- rhombohedral Ga2AlB2Sb5 [R3m, No. 160]: hybrid DFT (HSE06) volume 24.4 Å^3/atom
- tetragonal strontium copper fluoride SrCuF4 [I4/mcm, No. 140]: hybrid DFT (HSE06) volume 14.4 Å^3/atom [experiment: volume 14.16 Å³/atom (diffraction)]
- cubic intermetallic HfIrCuIn [F-43m, No. 216]: AM05 volume 16.3 Å^3/atom
- orthorhombic intermetallic MgCuPtZn3 [Amm2, No. 38]: r2SCAN+SOC volume 15.4 Å^3/atom
- super-Cmcm indium monoantimonide, +1.2% uniaxial strain along [001]: DFT (r2SCAN) volume 29.0 Å^3/atom [experiment: unstrained InSb (F-43m): volume 33.98 Å³/atom (diffraction)]
- trigonal TiMoS3Se [P3m1, No. 156]: optB88-vdW volume 19.5 Å^3/atom
- GeSi2N4 [Fd-3m], at 5 GPa: PBEsol+D3(BJ) volume 8.6 Å^3/atom
- orthorhombic SrZnC2N4 [Cmcm, No. 63]: DFT (r2SCAN) volume 14.3 Å^3/atom
- tetragonal intermetallic Pd7Zn [I4/mmm, No. 139]: GFN1-xTB (tight binding) volume 15.6 Å^3/atom
- tetragonal intermetallic Nb5Mo3 [P4/mmm, No. 123]: DFT (r2SCAN) volume 17.0 Å^3/atom
- Zr5Ru3 [P4/mmm], -2.25% uniaxial strain along [110]: DFT (r2SCAN) volume 18.5 Å^3/atom
- Hf3NbAl2C2 [P3m1]: r2SCAN+SOC volume 15.9 Å^3/atom
- hexagonal LiO [P63/mmc]: SevenNet-l3i5 (machine-learned potential) volume 8.4 Å^3/atom [experiment: volume 8.47 Å³/atom (diffraction)]
- HgMg4SSe4 [R3m]: r2SCAN+rVV10 volume 25.9 Å^3/atom
- tetragonal yttrium scandium sulfide YScS2 [P4/mmm, No. 123]: DFT (LDA) volume 18.5 Å^3/atom
- trigonal scandium indium gallium oxide Sc2InGaO6 [P-3m1, No. 164], -3% uniaxial strain along [0001]: MACE-MPA-0 (machine-learned potential) volume 12.4 Å^3/atom
- orthorhombic Cd2HgZnSe2S2 [Pmm2, No. 25]: DFT (r2SCAN) volume 25.6 Å^3/atom
- CsNaSeF6 [P312]: DFT (r2SCAN) volume 20.2 Å^3/atom
- Gd2S3-type Sc2O3 [Pnma]: AM05 volume 10.2 Å^3/atom [experiment: Sc2O3 (Ia-3): volume 11.92 Å³/atom (diffraction)]
- rhombohedral trinickel carbide, +2% uniaxial strain along [11-20]: BEEF-vdW volume 10.1 Å^3/atom
- orthorhombic ordered Ba0.5Sr0.5 [Cmmm, No. 65]: DFT (r2SCAN) volume 59.9 Å^3/atom
- Cu2ZnSnS4 [I-42m], +1.5% uniaxial strain along [100]: r2SCANh volume 19.9 Å^3/atom [experiment: unstrained Cu2ZnSnS4 (I-4): volume 20.02 Å³/atom (293 K, diffraction)]
- orthorhombic intermetallic YTi2Ir2 [Fmmm, No. 69]: DFT (r2SCAN) volume 19.2 Å^3/atom
- monoclinic Mg2CdTeSe2 [Cc, No. 9]: DFT-PBEsol volume 28.9 Å^3/atom
- orthorhombic Ca2CdAsSb [Cmc21, No. 36]: DFT-PBEsol volume 26.9 Å^3/atom
- orthorhombic barium zinc cadmium oxide BaZnCdO3 [Imm2, No. 44]: DFT-PBEsol volume 14.5 Å^3/atom
- rhombohedral intermetallic Mg2Ni3In [R-3m, No. 166]: DFT-PBEsol volume 14.9 Å^3/atom
- orthorhombic tungsten monoboride, +1.2% uniaxial strain along [010]: r2SCAN-L volume 10.5 Å^3/atom [experiment: unstrained WB (I41/amd): volume 10.27 Å³/atom (diffraction)]
- cubic intermetallic SrMg4Sc [F-43m, No. 216], +1.6% uniaxial strain along [110]: PET-OMat-S (machine-learned potential) volume 27.2 Å^3/atom
- tetragonal strontium gallium oxide Sr2GaO4 [I4/mmm, No. 139]: HSE12s volume 13.4 Å^3/atom
- tetragonal intermetallic Er2PdAg [P4/mmm, No. 123]: MS1 volume 21.8 Å^3/atom
- rhombohedral ordered Sn0.5Ge0.2Si0.3 [R3m, No. 160]: HISS volume 27.4 Å^3/atom